Computed values

We ran r²SCAN+rVV10 on tetragonal MgGa<sub>2</sub>SiAs<sub>4</sub> (I-42m, No. 121) and found that its calculated minimum direct energy gap is 1.22 eV.

When sulvanite-type Cu<sub>3</sub>VTe<sub>4</sub> is calculated with HSE06, the calculated minimum direct energy gap is 1.34 eV and the calculated band gap including spin-orbit coupling is 0.99 eV.

When monoclinic NaLaMgTeO<sub>6</sub> (Pc, No. 7) is calculated with HSE06, the calculated minimum direct energy gap is 4.96 eV and the calculated band gap including spin-orbit coupling is 4.88 eV.

We ran HSE06 on orthorhombic KAlSb<sub>4</sub> (Pnma, No. 62) and found that its calculated minimum direct energy gap is 0.76 eV, its calculated band gap including spin-orbit coupling is 0.68 eV, its density is 4.56 g cm⁻³ and its energy relative to competing phases is -29 meV per atom.

We ran HSE06 on NaLiMgSiTe4 (P21/c) and found that its calculated minimum direct energy gap is 2.54 eV, its calculated band gap including spin-orbit coupling is 2.26 eV, its density is 3.73 g cm⁻³ and its energy relative to competing phases is 24 meV per atom.

We ran r²SCAN+rVV10 on Be2GaAlSbAsTe2 (P21) and found that its calculated minimum direct energy gap is 1.57 eV.

We ran HSE06 on Cs4NiPtAs4 (C2/m) and found that its calculated minimum direct energy gap is 1.79 eV, its calculated band gap including spin-orbit coupling is 1.53 eV, its density is 5.34 g cm⁻³ and its energy relative to competing phases is -3 meV per atom.

When pyrochlore Lu<sub>2</sub>Ge<sub>2</sub>O<sub>7</sub> is calculated with r2SCAN, the calculated minimum direct energy gap is 4.46 eV.

When trigonal WTeSe (P31c, No. 159) is calculated with HSE06, the calculated minimum direct energy gap is 1.64 eV.

We ran HSE06 on tetragonal SrMgCl<sub>4</sub> (I4<sub>1</sub>/a, No. 88) and found that its calculated minimum direct energy gap is 6.70 eV.

We ran HSE06 on orthorhombic OsSi<sub>2</sub> (Cmce, No. 64) and found that its calculated minimum direct energy gap is 1.56 eV and its calculated band gap including spin-orbit coupling is 1.40 eV. Experiment gives it a band gap of 1.4 eV (β-FeSi2 type, orthorhombic, 300 K, indirect).

We ran HSE06 on tetragonal Ag<sub>2</sub>CdO<sub>4</sub> (I4<sub>1</sub>/amd, No. 141) and found that its calculated minimum direct energy gap is 2.27 eV.

We ran HSE06 on monoclinic AlHfO<sub>3</sub>F (Pc, No. 7) and found that its calculated minimum direct energy gap is 6.70 eV and its calculated band gap including spin-orbit coupling is 6.46 eV.

When pyrochlore Y2Hf2O7 (Fd-3m) is calculated with HSE06, the calculated minimum direct energy gap is 4.80 eV, the calculated band gap including spin-orbit coupling is 4.72 eV, the density is 7.53 g cm⁻³ and the energy relative to competing phases is 38 meV per atom.

We ran HSE06 on chalcopyrite AgAlS2 (I-42d) and found that its calculated minimum direct energy gap is 3.17 eV and its calculated band gap including spin-orbit coupling is 3.16 eV. Experimentally, it has a band gap of 3.13 eV (single crystal, room-temperature gap).

When pyrochlore Bi<sub>2</sub>Zr<sub>2</sub>O<sub>7</sub> is calculated with HSE06, the calculated minimum direct energy gap is 4.03 eV. Measurements on Bi2Zr2O7 (defect fluorite, Fm-3m) find a band gap of 2.27 eV (powder, UV-Vis-NIR diffuse reflectance).

We ran HSE06 on monoclinic Li<sub>4</sub>Sr<sub>3</sub>Si<sub>2</sub>N<sub>6</sub> (C2/m, No. 12) and found that its calculated minimum direct energy gap is 3.23 eV and its calculated band gap including spin-orbit coupling is 3.21 eV.

When Ba2SiS4 (P21/m) is calculated with HSE06, the calculated minimum direct energy gap is 4.16 eV.

We ran HSE06 on orthorhombic AgBiO<sub>3</sub> (Pnn2, No. 34) and found that its calculated minimum direct energy gap is 0.61 eV.

We ran HSE06 on Cs2RbYH6 (Fm-3m) and found that its calculated minimum direct energy gap is 3.80 eV and its calculated band gap including spin-orbit coupling is 3.79 eV.

We ran HSE06 on GaAl3O6 (Pc) and found that its calculated minimum direct energy gap is 6.92 eV, its calculated band gap including spin-orbit coupling is 6.87 eV, its density is 4.68 g cm⁻³ and its energy relative to competing phases is 16 meV per atom. Experiment gives GaAl3O6 (alloy, R-3c) a band gap of 7.88 eV (film, XPS energy-loss onset).

When monoclinic SnIrCl<sub>5</sub> (P2<sub>1</sub>, No. 4) is calculated with HSE06, the calculated minimum direct energy gap is 3.33 eV.

When orthorhombic H<sub>2</sub>SiCO (Cmc2<sub>1</sub>, No. 36) is calculated with HSE06, the calculated minimum direct energy gap is 6.21 eV.

When wurtzite CuCl (P6<sub>3</sub>mc, No. 186) is calculated with HSE06, the calculated minimum direct energy gap is 2.49 eV. Experimentally, CuCl (F-43m) has a band gap of 3.4 eV (4 K).

When Th2O3Te (P4/nmm) is calculated with r²SCAN+rVV10, the calculated minimum direct energy gap is 1.26 eV.

We ran r²SCANh on rhombohedral ZnBeS<sub>2</sub> (R3m, No. 160) and found that its calculated minimum direct energy gap is 4.53 eV, its density is 3.39 g cm⁻³ and its energy relative to competing phases is 54 meV per atom.

We ran HSE06 on monoclinic ordered In<sub>0.5</sub>GaAl<sub>0.5</sub>O<sub>3</sub> (P2<sub>1</sub>/m, No. 11) and found that its calculated minimum direct energy gap is 4.14 eV.

When Sr2BiAlO6 (R-3) is calculated with HSE06, the calculated minimum direct energy gap is 2.60 eV, the calculated band gap including spin-orbit coupling is 2.55 eV, the density is 6.78 g cm⁻³ and the energy relative to competing phases is 44 meV per atom.

We ran HSE06 on Cd2TeO5 (C2/c) and found that its calculated minimum direct energy gap is 2.25 eV.

When tetragonal LiBa<sub>2</sub>AgSe<sub>2</sub>F<sub>2</sub> (P-4m2, No. 115) is calculated with HSE06, the calculated minimum direct energy gap is 3.00 eV, the calculated band gap including spin-orbit coupling is 2.89 eV, the density is 5.47 g cm⁻³ and the energy relative to competing phases is 19 meV per atom.

We ran HSE06 on orthorhombic ordered Ba<sub>0.5</sub>Sr<sub>0.5</sub>AlGeN<sub>3</sub> (Pmc2<sub>1</sub>, No. 26) and found that its calculated minimum direct energy gap is 3.52 eV, its calculated band gap including spin-orbit coupling is 3.33 eV, its density is 5.25 g cm⁻³ and its energy relative to competing phases is 35 meV per atom.

When β′-As<sub>2</sub>Te<sub>3</sub> (P2<sub>1</sub>/m, No. 11) is calculated with HSE06, the calculated minimum direct energy gap is 0.66 eV and the calculated band gap including spin-orbit coupling is 0.47 eV. In the lab, As2Te3 (C2/m) shows a band gap of 1.0 eV (298 K). In the lab, As2Te3 (amorphous) shows an optical gap of 0.83 eV (298 K, Tauc gap).